DFT results

orthorhombic Ni3Sn2, (001) face, 8.2-Å-thick slab by PBE -> surface formation energy 1.10 J m-2
ordered Hf0.75Zr0.25N (Pm-3m) by PBE -> unit-cell parameter a 4.550 Å
SnPbGe2Si2 (Cm) by rSCAN (remark: doubtful: it includes the strain energy of another functional's geometry) -> formation energy 0.17 eV atom⁻¹
BAs (P-6m2) by HSE06@PBE -> calculated bandgap 0.90 eV [observed: BAs (zincblende, F-43m): band gap = 1.82 eV]
alpha′-Ag3In, neutral In monovacancy (VIn), 32-atom simulation cell by PW91 (remark: doubtful) -> DOS within ~0.4 eV of E_F 0.301 states/eV per atom
AlN, (10-10) face, 10.8-Å-thick slab by PBE0@PBE -> ionisation energy 6.97 eV [observed: AlN (P63mc): ionisation energy = 9.5 eV (air-exposed epitaxial film, unchanged after sputter and anneal, synchrotron ARUPS)]
SnCSi14 (P-42m), neutral Si monovacancy (VSi) (site 3 of 5), 32-atom host supercell, chemical potentials taken from the elemental phases by PBEsol -> defect formation enthalpy ΔH_f 2.80 eV
phenacite-type Ge3N4 by PBEsol -> D_calc 5.246 g/cm3, nearest-neighbor distance averaged over all atoms 1.837 Å, unit-cell parameter a 8.057 Å, lattice parameter c 3.085 Å, average distance between Ge and its 4 nearest neighbours 1.841 Å [observed: a = 8.038, c = 3.074 Å (powder); Ge3N4 (rhombohedral, R-3): density = 5.29 g/cm³ (X-ray)]
O'3-NaNiO2 (C2/m), neutral Na monovacancy (VNa), 36-atom simulation cell by PBE -> average displacement of first-nearest-neighbor atoms away from the defect site 0.093 Å, max. displacement of host atoms 0.232 Å
high-temperature clinoenstatite (MgSiO3) (C2/c), (001) face, 7.4-Å-thick slab by PBE+D3 -> ionisation energy 5.98 eV
PtCoO2 (R-3m), (11-20) face, 5.6-Å-thick slab by PBEsol -> calculated bandgap 0.00 eV [observed: bulk PtCoO2 (delafossite 3R, R-3m): band gap = 0 eV (metallic, no gap)]
Zr3Ti2VC6 (C2/m) by r²SCAN -> DOS within ~0.4 eV of E_F 0.240 states/eV per atom
rutile TiO2, (100) face, 11.5-Å-thick slab by PBE -> electron affinity χ 5.49 eV [observed: TiO2 (rutile, P42/mnm): electron affinity = 3.9 eV (approximate)]
CoZnOS (P3m1), (11-20) face, 3.4-Å-thick slab by PBEsol -> ionisation energy 4.98 eV
Si13C3 (Pm), neutral interstitial Cu (Cu(i)), 32-atom supercell, Si-rich conditions by r²SCAN (remark: doubtful: it includes the strain energy of another functional's geometry) -> defect formation enthalpy ΔH_f 0.69 eV
Si3C (R3m), (11-20) face, 6.6-Å-thick slab by WC -> surface formation energy 1.18 J m-2